First-principles data

According to PBEsol, rock salt lead selenide (+1.6% [110] uniaxial strain) has a lowest zone-center optical phonon frequency (negative if imaginary) of 39.44 cm⁻¹.
At the mBJ level, Ge1 S4 Si1 (I-4, #82) shows a conduction-band effective mass of 1.29 mₑ.
According to rev-vdW-DF2, B3 N4 Sc1 (Imm2, #44) (remark: doubtful: it includes the strain energy of another functional's geometry) has a ΔE_f of -0.5 eV atom⁻¹.
According to PBEsol, Cd1 Mg1 S4 Zn2 (P3m1, #156) (+2% isotropic strain within the (0001) plane) has a lowest zone-center optical phonon frequency (negative if imaginary) of 42.39 cm⁻¹.
According to PBEsol, Al1 As3 Ga3 P1 (Pm, #6) has a mean P-site bond distance (CN = 4) of 2.390 Å.
According to rev-vdW-DF2, Bi1 Ge1 Sb1 Te4 (R3m, #160) has a ΔE_f of 0.0 eV atom⁻¹.
At the PET-OMat-S (machine-learned potential) level, Ga1 Ge1 In1 (P63/mmc, #194) (remark: doubtful: it relaxed to a cell whose proportions differ from the given one's by over 8%) shows a C44 of 9.45 GPa, a Poisson's ratio (Hill) of 0.379, an isotropic aggregate V_P of 2.955 km/s, an aggregate shear-wave velocity V_S of 1.307 km/s and a Debye temperature from elastic constants of 150.3 K.
According to PBEsol, Fe1 Ni6 Pt1 (P4/mmm, #123) has a volume of 11 Å3/atom.
According to r2SCAN, Ag2 Au1 In1 (P3m1, #156) has a N(E) within ~0.2 eV of E_F of 0.209 states/eV per atom and an avg. Fermi velocity v_F of 11.93 10⁵ m/s.
According to rev-vdW-DF2, C3 Si1 V4 (P63/mmc, #194) (remark: doubtful: it includes the strain energy of another functional's geometry) has a ΔE_f of -0.6 eV atom⁻¹.
At the PBEsol level, lutetium phosphate (LuPO4) (I41/amd, #141) (at the lattice parameters of LaPO4) shows a calculated lowest direct bandgap of 4.547 eV.
According to rev-vdW-DF2, MgGeO2 (P4/nmm) has a ΔE_f of -1.8 eV atom⁻¹.
At the rSCAN level, Ag2 Nb1 O6 V1 (Fm-3m, #225) shows a conduction-band effective mass of 0.34 mₑ.
At the optB88-vdW level, In2 S1 Se1 (R3m, #160) shows a lowest zone-center optical phonon frequency (negative if imaginary) of 42.47 cm⁻¹.
At the r2SCAN+D4 level, a sheet of As1 Cl1 Lu1 Na1 (remark: doubtful) shows an electron affinity (EA) of 4.1 eV.
According to PET-OMat-S (machine-learned potential), C1 Ge2 Pb3 (P3m1, #156) has a G_VRH of 17.19 GPa, a Hill-averaged Young's modulus of 45.38 GPa, a C11 of 63.24 GPa, a C12 of 31.54 GPa, a C13 of 27.33 GPa and a C33 of 79.88 GPa.
At the PBEsol level, Co2ZrSi2 (I4/mmm) (-2% biaxial strain in the (001) plane) shows a volume of 13 Å3/atom.
At the r2SCANh level, Cd1 Hg1 Se1 Te1 (I-4m2, #119) shows a calculated E_g of 0.5 eV.
According to r2SCAN, CV2 (P-3m1) (+2.25% biaxial strain in the (0001) plane) has a volume of 11 Å3/atom. In the lab, unstrained CV2 (Pbcn) shows a volume of 10.99 Å³/atom (diffraction).
According to PBE, Ge2 Ni3 Pt1 Si2 (Pm, #6) (-1.5% [001] uniaxial strain) has a d_max from Ni to its first coordination shell of 2.945 Å and a ⟨ε_⊥⟩ of 0.483 %.
At the PBEsol level, Ga1 N8 Sc5 Y2 (P4/mmm, #123) shows a lowest zone-center optical phonon frequency (negative if imaginary) of -142.5 cm⁻¹.
At the SevenNet-l3i5 (machine-learned potential) level, Ba2 Se6 Ti1 Zr1 (Pmm2, #25) (remark: without LO-TO splitting) shows a highest-frequency Γ mode without LO–TO splitting of 251 cm⁻¹.
According to PBE, cadmium germanium nitride (CdGeN2) (P3m1, #156) has a lowest zone-center optical phonon frequency (negative if imaginary) of 83.98 cm⁻¹.
At the CHGNet 0.3.0+D3(BJ) (machine-learned potential) level, t-hafnium oxide shows a volume of 11 Å3/atom. Experiment gives HfO2 (P21/c) a volume of 11.53 Å³/atom (diffraction).